Hg5O4Br2 (Ibam): calculated and measured properties

Volume. Calculations give 19.99 Å³/atom with r²SCAN. Experiment gives 19.63 Å³/atom (diffraction) and 19.32 Å³/atom (diffraction).